DFT results

- intermetallic Rb₃K₂AuBi₂ (space group R3̄m): HSE06 computed minimum direct band gap 1.19 eV, computed band gap including spin-orbit coupling 0.39 eV, computed direct gap Eg,dir with spin-orbit coupling included 0.75 eV
- Sn2GeI6 (space group P-31m): HSE06 computed minimum direct band gap 2.38 eV, computed band gap including spin-orbit coupling 2.20 eV, computed direct gap Eg,dir with spin-orbit coupling included 2.20 eV
- SrSi2-type barium disilicide: HSE06 computed minimum direct band gap 0.37 eV, computed band gap including spin-orbit coupling 0.36 eV, computed direct gap Eg,dir with spin-orbit coupling included 0.36 eV; vs experiment: BaSi2 (Pnma): smallest direct gap = 1.39 eV (film, 500 nm, 295 K, direct absorption edge from photocurrent spectrum); BaSi2 (orthorhombic, BaSi2 type, Pnma): band gap = 1.3 eV (300 K, indirect; one of two listed values)
- Ge₂VF₈ (space group P1̄): r2SCAN+U+rVV10 computed minimum direct band gap 1.60 eV
- MgFeSiO₄ olivine: HSE06 computed minimum direct band gap 3.58 eV
- C8H20Cl3NPd (space group C2/m): r2SCAN+rVV10 computed minimum direct band gap 1.95 eV
- lithium gallium hafnium chloride LiGaHfCl₆ (space group P3̄1c): HSE06 computed minimum direct band gap 3.81 eV, computed band gap including spin-orbit coupling 3.49 eV, computed direct gap Eg,dir with spin-orbit coupling included 3.75 eV
- rubidium lanthanum uranium selenide Rb₃LaU₂Se₆ (space group C2/m): HSE06 computed minimum direct band gap 1.05 eV
- ordered Cs₀.₅Li₀.₅TlBr₄ (space group R32): HSE06 computed minimum direct band gap 2.82 eV, computed band gap including spin-orbit coupling 2.61 eV, computed direct gap Eg,dir with spin-orbit coupling included 2.68 eV
- Rb2LiIrCl6 (space group P-3m1): HSE06 computed minimum direct band gap 3.48 eV, computed band gap including spin-orbit coupling 3.36 eV, computed direct gap Eg,dir with spin-orbit coupling included 3.36 eV
- Bi₄(P₂Se₆)₃ (space group P2₁/c): HSE06 computed minimum direct band gap 1.94 eV, computed band gap including spin-orbit coupling 1.54 eV, computed direct gap Eg,dir with spin-orbit coupling included 1.54 eV
- sodium protactinium sulfide Na₃PaS₄ (space group P2/c): HSE06 computed minimum direct band gap 3.02 eV, computed band gap including spin-orbit coupling 2.87 eV, computed direct gap Eg,dir with spin-orbit coupling included 2.90 eV
- Cs2Te (space group Pnma): r2SCAN+rVV10 computed minimum direct band gap 2.36 eV, computed band gap including spin-orbit coupling 2.23 eV; vs experiment: band gap = 3.3 eV
- lithium magnesium bromide LiMgBr₃ (space group C2/m): HSE06 computed minimum direct band gap 5.57 eV, computed band gap including spin-orbit coupling 5.40 eV, computed direct gap Eg,dir with spin-orbit coupling included 5.40 eV
- C₁₄H₁₆N₂O₄ (space group Pc): HSE06 computed minimum direct band gap 4.61 eV, computed band gap including spin-orbit coupling 4.29 eV
- calcium carbide (CaC₂) (space group I4/mmm): GW (G0W0@r2SCAN) computed minimum direct band gap 4.73 eV, quasiparticle residue at the top of the valence band 0.76, Z(CBM) 0.82